DFT results

alpha-quartz silicon(IV) oxide, (0001) biaxial strain, ε = -1.5% | non-SCC DFTB (tight binding) | average volume per atom: 11.9 A^3/atom [lab value: unstrained SiO2 (P3221): volume = 12.55 Å³/atom (diffraction)]
tetragonal Rb2IF (P4/mmm) | PBEsol | average volume per atom: 39.5 A^3/atom